Simulation summary

Formula & Symmetry & Case & Theory & Remark & Result & experimental value \\
\hline
HfZrSi2O8 & I-4m2 & +1% biaxial strain in the (110) plane, other dimensions held & PBE & doubtful & ΔE vs. the undeformed cell 3.092 meV per atom & - \\
SbGa2AlN4 & P-42m & - & SevenNet-l3i5 (machine-learned potential) & - & cell volume per atom 13.0 Å3/atom & - \\
GeSiC2 & I-42d & - & PBE & - & ρ_calc 4.574 g/cc; mean nearest-neighbor separation 1.922 angstrom; lattice constant a 4.492 angstrom; lattice constant c 8.977 angstrom; mean bond length between the Ge site and its 4 nearest neighbours 1.994 angstrom & - \\
SrMg2Sb2 & P-3m1 & - & r²SCAN & doubtful: it includes the strain energy of another functional's geometry & formation energy from the elements -0.93 eV atom⁻¹ & - \\
tetragonal SnSiC₂ & P-4m2 & - & LDA & - & computed band gap 1.11 eV & - \\
trigonal Cd₇ZnSe₈ & P3m1 & - & r²SCAN & - & effective mass of electrons 0.10 m₀ & - \\
Ga2AlPAs2 & P3m1 & -2.4% uniaxial strain along [0001] & GFN1-xTB (tight binding) & - & ΔE vs. the undeformed cell 3.915 meV per atom; uniaxial tensile stress (negative in compression) -2.426 GPa & - \\
Si & Ia-3 & - & Tersoff (force field) & - & transverse elastic wave velocity in the polycrystal 4.051 km s⁻¹; elastic-constant Debye temperature T_D 511.5 K & Debye temperature 517 K (polycrystal, calorimetric, low-temperature heat capacity); Si (Fd-3m): transverse speed of sound 5.34 km/s \\